First-principles data

Formula  Symmetry  Case  Theory  Remark  Result  observed
Zn₅Mg₃O₈  Cm  neutral magnesium antisite on the zinc site (Mg_Zn) (site 1 of 4), 32-atom cell  DFT-PBE  -  calculated widest gap near the Fermi level 1.696 eV; calculated gap between filled and empty levels 1.696 eV  -
cubic perovskite MgKF₃  -  bismuth-for-magnesium substitution (Bi_Mg), 1 in 7  DFT-HSE06  -  calculated widest gap near the Fermi level 5.255 eV; calculated gap between filled and empty levels 0.869 eV; net spin moment of the cell 1 μB; largest spin moment on one atom 0.543 μB  -
chalcopyrite AlAgS₂  I4̄2d  -  HSE06@PBE  -  calculated widest gap near the Fermi level 3.161 eV; calculated gap between filled and empty levels 3.161 eV  band gap = 3.13 eV (single crystal, room-temperature gap)
ScInN2  Pmm2  C substituting for N (site 5 of 6), 16.7% C  DFT-r2SCAN  doubtful: the moment doesn't fit the electron count, so bands are partly filled on this k-mesh  calculated widest gap near the Fermi level 0.218 eV; calculated gap between filled and empty levels 0.000 eV  -
MnS  I4̄m2  bismuth-for-manganese substitution (Bi_Mn), 1 in 16  DFT-r2SCAN  -  calculated widest gap near the Fermi level 1.562 eV; calculated gap between filled and empty levels 0.000 eV  -
Sc4AlInN6  C2/m  neutral F interstitial, 48-atom cell  DFT-r2SCAN  -  calculated widest gap near the Fermi level 0.774 eV; calculated gap between filled and empty levels 0.774 eV  -
ZnLaCsTe₃  Cmcm  -  PBE+D3(BJ)  -  calculated widest gap near the Fermi level 1.516 eV; calculated gap between filled and empty levels 1.516 eV  band gap = 2.12 eV (orthorhombic, approximate)
Ba2CaWO6  I4/m  -  DFT (LDA)  -  calculated widest gap near the Fermi level 2.891 eV; calculated gap between filled and empty levels 2.891 eV  band gap = 3.6 eV (powder, diffuse reflectance)
Mo₂SSe₃  P3m1  neutral sulfur interstitial (Sᵢ), 24-atom cell  HSE06@PBE  -  calculated widest gap near the Fermi level 0.889 eV; calculated gap between filled and empty levels 0.889 eV  -
AlLaO₃  Imma  bismuth-for-lanthanum substitution (Bi_La), 1 in 8  DFT-PBE  -  calculated widest gap near the Fermi level 4.080 eV; calculated gap between filled and empty levels 4.080 eV  undoped AlLaO3 (amorphous): band gap = 5.6 eV
pyrargyrite (Ag3SbS3)  R3c  As substituting for Sb, 1 in 6  HSE06+D3(BJ)  -  calculated widest gap near the Fermi level 1.799 eV; calculated gap between filled and empty levels 1.799 eV  undoped Ag3SbS3 (R3c): band gap = 1.77 eV (single crystal, thermal gap from intrinsic conductivity, conductivity vs temperature)
Li₄PH  C2/c  -  DFT (LDA)  -  calculated widest gap near the Fermi level 1.090 eV; calculated gap between filled and empty levels 1.090 eV  -